Simulation summary

Crystal & Space group & Case & Functional & Remark & Result & experiment \\
\hline
ScAlN2 & P4/mmm & +2.4% biaxial strain in the (001) plane & GGA-PBEsol & - & calculated smallest valence-to-conduction band gap at the same k-point 0.596 eV & - \\
BiCsF$_6$Hg & P3, #143 & - & HSE06 & - & calculated smallest valence-to-conduction band gap at the same k-point 4.723 eV & - \\
MoO$_4$Sn & P2$_1$3, #198 & - & DD-RSH-CAM & - & calculated smallest valence-to-conduction band gap at the same k-point 4.835 eV & - \\
Al$_3$CuMg$_3$Si$_2$ & P$\bar{6}$2m, #189 & - & GGA-PBEsol & - & minimum optical phonon frequency ω$_{min}$ at the Γ point (imaginary modes negative) 147.8 1/cm; phonon-limited basal-plane resistivity at 300 K 17.87 μΩ-cm; 300 K lattice-scattering resistivity along c 13.64 μΩ-cm; electron-phonon coupling constant λ 0.387; mean free path l$_e$ of conduction electrons at 300 K 9.745 nm & - \\
Ni$_2$PdSn & P6$_3$/mmc, #194 & - & GGA-PBEsol & - & elastic tensor component C$_{33}$ 292.4 GPa; elastic tensor component C$_{44}$ 30.92 GPa; VRH Poisson's ratio 0.399; isotropic aggregate V$_P$ 4.662 km/s; v$_t$ (polycrystal) 1.909 km/s; θ$_D$ from the mean sound velocity 265.8 K & - \\
Cl$_6$LiOs & P$\bar{1}$, #2 & - & r²SCAN & doubtful & conduction-band effective mass 1.62 mₑ & - \\
Al$_2$As$_5$Ga$_2$In & I$\bar{4}$m2, #119 & +3% strain applied along the [110] axis & SevenNet-0 (machine-learned potential) & - & mean atomic volume 25.0 A^3/atom & - \\
Au$_2$SiTe$_4$Zn & I$\bar{4}$, #82 & - & evGW0@r2SCAN & - & calculated smallest valence-to-conduction band gap at the same k-point 0.617 eV & - \\
AlB$_2$N$_3$ & I$\bar{4}$m2, #119 & +0.5% (001) biaxial strain & RS-DDH & - & calculated smallest valence-to-conduction band gap at the same k-point 5.399 eV & - \\
BaNb$_2$O$_8$Ti & P$\bar{3}$m1, #164 & - & r²SCAN & without LO-TO splitting & ω$_{max}$(Γ) 961 1/cm & - \\
HfNbTi2C4 & Pmm2 & - & HSE06 & - & mean atomic volume 10.9 A^3/atom & - \\
vulcanite CuTe & - & - & r2SCAN+D3(BJ) & without LO-TO splitting & ω$_{max}$(Γ) 211 1/cm & - \\
Be$_7$CdS$_5$Se$_3$ & P3m1, #156 & +1.5% biaxial (0001) strain at constant perpendicular cell length & r²SCAN & - & nearest-neighbor distance averaged over all atoms 2.175 angstrom; shortest Be nearest-neighbour distance 2.092 angstrom; maximum first-shell bond length around beryllium 2.246 angstrom & - \\
As$_5$In$_8$PSb$_2$ & R3m, #160 & - & GFN1-xTB (tight binding) & - & mean atomic volume 29.4 A^3/atom & - \\
BaSr2NiO4 & C2/c & - & LDA+U & - & largest local magnetic moment (spin contribution) 1.435 μ_B & - \\
CHf$_3$Si & Cmcm, #63 & - & r²SCAN & - & mean atomic volume 16.4 A^3/atom & - \\
Lu6TaO12 & R-3 & - & GGA-PBEsol & - & calculated band gap 0.00 eV & - \\
O$_6$PbV$_2$ & C222, #21 & - & N12 & - & mean atomic volume 14.9 A^3/atom & - \\
ordered ZrAl$_{0.5}$In$_{0.5}$ & I4/mmm, #139 & - & r²SCAN & - & volumetric mass density 6.533 g/cm³; nearest-neighbor distance averaged over all atoms 3.075 angstrom; lattice parameter along the a axis 4.359 angstrom; c lattice constant 8.675 angstrom; average of the 12 shortest interatomic distances from the Al site 3.077 angstrom & - \\
CdHgMgTe$_4$Zn & Pm, #6 & - & HSE12 & - & isotropic aggregate V$_P$ 3.353 km/s; v$_t$ (polycrystal) 1.710 km/s; θ$_D$ from the mean sound velocity 177.7 K & - \\
In$_4$S$_4$SeTe & Imm2, #44 & - & r²SCAN & - & mean atomic volume 31.7 A^3/atom & - \\
AgAuPtTi & I$\bar{4}$m2, #119 & - & GGA-PBEsol & - & bulk elastic modulus 190 GPa & - \\
BPtRh$_2$Y & P4/mmm, #123 & - & PET-OMat-S (machine-learned potential) & - & elastic tensor component C$_{44}$ 46.82 GPa; VRH Poisson's ratio 0.329; isotropic aggregate V$_P$ 4.982 km/s; v$_t$ (polycrystal) 2.516 km/s; θ$_D$ from the mean sound velocity 339.4 K & - \\
GeN$_2$OTi & I4mm, #107 & - & r2SCAN+rVV10 & - & formation energy per atom -1.25 eV atom⁻¹ & - \\
Ge$_3$Pt$_4$SiTi$_4$ & P$\bar{4}$3m, #215 & - & r²SCAN & - & v$_t$ (polycrystal) 2.680 km/s; θ$_D$ from the mean sound velocity 345.0 K & - \\
CGeSi & P3m1, #156 & - & HSE12s+SOC & - & mean density of states in a window of roughly ±0.2 eV centred on E$_F$ 0.153 states/eV per atom & - \\
AsMg$_2$P$_2$SbSi$_2$ & P1, #1 & - & GGA-PBEsol & - & mean atomic volume 23.3 A^3/atom & - \\
IrTi & Pnma, #62 & - & PET-OMat-S (machine-learned potential) & - & bulk elastic modulus 186 GPa & - \\
H$_6$PtZn & R$\bar{3}$, #148 & - & SevenNet-l3i5 (machine-learned potential) & without LO-TO splitting & ω$_{max}$(Γ) 1802 1/cm & - \\
KNO2 & C2 & - & SevenNet-0+D3(BJ) (machine-learned potential) & - & formation energy per atom -1.06 eV atom⁻¹ & KNO2 (phase not stated): formation enthalpy -370.3 kJ/mol (298 K) \\
CSi$_5$ & P$\bar{6}$m2, #187 & - & WC & - & mean density of states in a window of roughly ±0.4 eV centred on E$_F$ 0.129 states/eV per atom & - \\
delafossite AgAlO2 & R-3m & at 6 GPa & HSE06 & - & calculated band gap 2.97 eV & AgAlO2 (3-layer polytype, R-3m) at ambient pressure: band gap 3.2 eV (powder, diffuse reflectance) \\